Calculations on RuCo2Ag [P3m1] (at 3 GPa) with r2SCAN meta-GGA yield an average volume per atom of 13 Å3/atom. Calculations on Ag2GeSiS4 [Fmm2] with GGA-PBEsol yield an average volume per atom of 21 Å3/atom. With r2SCAN+D3(BJ), we obtain for BiSb3SeTe5 [R3m] an average volume per atom of 32 Å3/atom. Calculations on CaAuInGa [C2/m] with HSE06 hybrid DFT yield an average volume per atom of 22 Å3/atom. Calculations on NaCu2PSe3S [Cm] with HSE06 hybrid DFT yield an average volume per atom of 22 Å3/atom. Calculations on Sc2SnSe2S2 [Cm] with PET-OMat-S (machine-learned potential) yield an average volume per atom of 25 Å3/atom. As measured, ZrO2 (P21/c) has a volume of 11.73 Å³/atom (298 K, diffraction). With HSEsol, we obtain for rutile-type zirconium(IV) oxide an average volume per atom of 13 Å3/atom. Calculations on Ag2GaAl2 [P2/m] with PET-OMat-S (machine-learned potential) yield an average volume per atom of 18 Å3/atom. In experiments on AlN (P63mc), the volume is 10.43 Å³/atom (diffraction). Calculations on AlN (aluminium nitride) [R3m] with MEAM (force field) yield an average volume per atom of 10 Å3/atom. Experimentally, RbZnF3 (P63/mmc) has a volume of 14.50 Å³/atom (diffraction). Calculations on cubic rubidium trifluorozincate with GGA-PBEsol yield an average volume per atom of 14 Å3/atom. Calculations on B5N3As2 [Imm2] with GFN1-xTB (tight binding) yield an average volume per atom of 9 Å3/atom. Calculations on Ir2InPb [P4/mmm] with r2SCAN meta-GGA yield an average volume per atom of 18 Å3/atom. Calculations on PbSe2 (lead diselenide) [I4/mcm] (at 1.5 GPa) with GFN1-xTB (tight binding) yield an average volume per atom of 23 Å3/atom. With rMS-RPBEl, we obtain for TaRuNiAl [F-43m] an average volume per atom of 14 Å3/atom. With PET-OMat-S (machine-learned potential), we obtain for YBiV2O8 [I-4m2] an average volume per atom of 14 Å3/atom. Calculations on LaLuSe3 [Pnma] with r2SCAN+D3(BJ)-ATM yield an average volume per atom of 27 Å3/atom. With MS-B86bl, we obtain for MgPbCdO2ICl [Cm] an average volume per atom of 25 Å3/atom. Calculations on TeS2 (tellurium disulfide) [R-3m] with r2SCAN+D3(BJ) yield an average volume per atom of 25 Å3/atom. Calculations on Li2NaZnF6 [I4/m] with PET-MAD-S 1.6 (machine-learned potential) yield an average volume per atom of 12 Å3/atom. Calculations on K2Sb2STe2Se [P1] with r2SCAN meta-GGA yield an average volume per atom of 37 Å3/atom. With r2SCAN+rVV10, we obtain for YNi2P2 [P-3m1] an average volume per atom of 15 Å3/atom. With HSE06 hybrid DFT, we obtain for Ga4AlP2N2Sb [Imm2] an average volume per atom of 17 Å3/atom. With LAK, we obtain for TaRuNiZn [F-43m] an average volume per atom of 14 Å3/atom. Calculations on Ni2AlGe [P4/mmm] with DFT-LDA yield an average volume per atom of 12 Å3/atom.